Calculated properties

double perovskite Sr2AlTaO6 (#225); r²SCAN; mean atomic volume: 11.8 Å^3/atom
C15 Au2Bi; PBEsol; mean atomic volume: 20.9 Å^3/atom [experiment: volume 20.87 Å³/atom (diffraction)]
trigonal SrBNCl2 (#164); r2SCAN+rVV10; mean atomic volume: 21.1 Å^3/atom
tetragonal actinium iridium boride AcIr2B2 (#139); PBE; mean atomic volume: 16.6 Å^3/atom
orthorhombic Ba2Ge2H (#59); r2SCAN+rVV10; mean atomic volume: 27.5 Å^3/atom
hexagonal LaPdTl intermetallic (#189); r²SCAN; mean atomic volume: 24.6 Å^3/atom [experiment: volume 24.02 Å³/atom (diffraction)]
DyAlO3 (Imma); r²SCAN; mean atomic volume: 10.1 Å^3/atom
orthorhombic La2MoO4(Te2O5)(TeO3) (#62); r2SCAN+D4; mean atomic volume: 15.3 Å^3/atom [experiment: volume 16.18 Å³/atom (293 K, diffraction)]
PbFCl-type EuOCl (#129); r²SCAN; mean atomic volume: 17.8 Å^3/atom [experiment: volume 17.54 Å³/atom (diffraction)]
orthorhombic GeTe (#62); r2SCAN+D4; mean atomic volume: 28.7 Å^3/atom [experiment: GeTe (Fm-3m): volume 27.27 Å³/atom (diffraction)]
tetragonal lanthanum cobalt arsenide LaCo2As2 (#139); r²SCAN; mean atomic volume: 17.3 Å^3/atom [experiment: volume 17.21 Å³/atom (298 K, diffraction)]
Cs2ZnO2 (I4/mmm); r²SCAN; mean atomic volume: 26.9 Å^3/atom
rhombohedral strontium bismuth tantalum oxide Sr2BiTaO6 (#146); PBE; mean atomic volume: 15.6 Å^3/atom
tetragonal lutetium nickel germanide LuNi2Ge2 (#139); r²SCAN; mean atomic volume: 15.4 Å^3/atom
tetragonal europium osmium silicide EuOs2Si2 (#139); r²SCAN; mean atomic volume: 17.4 Å^3/atom
cubic Ca2NiPd intermetallic (#225); r2SCAN+rVV10; mean atomic volume: 20.3 Å^3/atom
orthorhombic MgH2F4 (#43); r2SCAN+rVV10; mean atomic volume: 9.4 Å^3/atom
orthorhombic thallium zinc chloride TlZnCl3 (#62); r2SCAN+rVV10; mean atomic volume: 23.6 Å^3/atom
orthorhombic IrPTe (#61); HSE06+D3; mean atomic volume: 18.1 Å^3/atom
orthorhombic calcium nickel germanide CaNiGe (#62); r²SCAN; mean atomic volume: 17.8 Å^3/atom
hexagonal scandium osmium phosphide ScOsP (#189); r²SCAN; mean atomic volume: 14.9 Å^3/atom
tetragonal LiZrGa2 intermetallic (#123); r2SCAN+rVV10; mean atomic volume: 16.5 Å^3/atom
CaCu5-type LaCu5; r²SCAN; mean atomic volume: 15.5 Å^3/atom
AuAlS2 (I-42d); r²SCAN; mean atomic volume: 20.8 Å^3/atom
UWO6 (R-3); r2SCAN+D4; mean atomic volume: 14.5 Å^3/atom
monoclinic Li4TlSbO6 (#12); r2SCAN+rVV10; mean atomic volume: 10.0 Å^3/atom
LaBi(PO4)2 (I-4m2); r²SCAN; mean atomic volume: 13.4 Å^3/atom
orthorhombic zirconium rhodium phosphide ZrRhP (#62); PBEsol; mean atomic volume: 14.9 Å^3/atom
ThTeF2 (I-4m2); r2SCAN+D4; mean atomic volume: 23.4 Å^3/atom
tetragonal B4AsP3 (#121); r²SCAN; mean atomic volume: 12.1 Å^3/atom
trigonal calcium magnesium nitride CaMg2N2 (#164); r²SCAN; mean atomic volume: 13.1 Å^3/atom
orthorhombic ThAgAu2 intermetallic (#59); r²SCAN; mean atomic volume: 21.8 Å^3/atom